Computed values

With HSE, we obtain for Ag2HgSiSe4 (Pmn21, orthorhombic) a volume of 26.0 Å³/atom.
Calculations on Ba2La2MgTi3O12 (P1, triclinic) with r²SCAN yield a volume of 12.6 Å³/atom.
Calculations on Gd4Al4O11 (Pm, monoclinic) with r2SCAN+rVV10 yield a volume of 10.8 Å³/atom.
Calculations on aluminum arsenite (AlAsO3) (Pnma, orthorhombic) with r2SCAN+rVV10 yield a volume of 9.8 Å³/atom.
Measurements on Cu2ZnGeSe4 (I-42m) find a volume of 21.73 Å³/atom (diffraction). Calculations on stannite Cu2ZnGeSe4 (I-42m) with HSE yield a volume of 22.1 Å³/atom.
Calculations on InGaS3 (Cmc21, orthorhombic) with HSE06+D3 yield a volume of 21.5 Å³/atom.
When ScAu (Pm-3m) is measured, the volume is 19.14 Å³/atom (diffraction). Calculations on ScAu (Pm-3m) with r²SCAN yield a volume of 19.4 Å³/atom.
With r2SCANh, we obtain for Zn2SnS4 (I-42m, tetragonal) a volume of 22.5 Å³/atom.
Calculations on RbIn (R-3m, rhombohedral) with r2SCAN+rVV10 yield a volume of 52.2 Å³/atom.
With r²SCAN, we obtain for Ca3La3Pt4 (Amm2, orthorhombic) a volume of 26.1 Å³/atom.
With r2SCAN+rVV10, we obtain for Y4AgHg3 (I4/mmm) a volume of 24.6 Å³/atom.
With r²SCAN, we obtain for Ni4Zn3Ge (I4/mmm, tetragonal) a volume of 11.7 Å³/atom.
With r2SCAN+rVV10, we obtain for Cu8As (I4/mmm, tetragonal) a volume of 11.8 Å³/atom.
Calculations on Lu5SbTe5 (C2/m, monoclinic) with r²SCAN yield a volume of 29.8 Å³/atom.
With r²SCAN, we obtain for ScNi4P3 (Pnma) a volume of 13.2 Å³/atom.
When Pt3Bi2S2 (I213) is measured, the volume is 21.25 Å³/atom (diffraction). Calculations on Pt3Bi2S2 (I213, cubic) with r²SCAN yield a volume of 21.9 Å³/atom.